Simulation summary

Task: estimate the DFT-PBEsol result for Cu1 Mn1 O2 (C2/m) (+1.5% strain applied along the [010] axis).
Answer: a-axis lattice constant 5.494 Å, unit-cell parameter b 2.919 Å, unit-cell edge length c 5.828 Å, calculated density 5.509 g/cm^3, mean NN distance 1.849 Å and min. O–1NN distance 1.819 Å
When Cu1 Mn1 O2 (C2/m) is measured, a = 5.592, b = 2.883, c = 5.892 Å (on the paper's own axes). When unstrained Cu1 Mn1 O2 (crednerite, C2/m) is measured, the density is 5.46 g/cm³ (calculated from X-ray cell).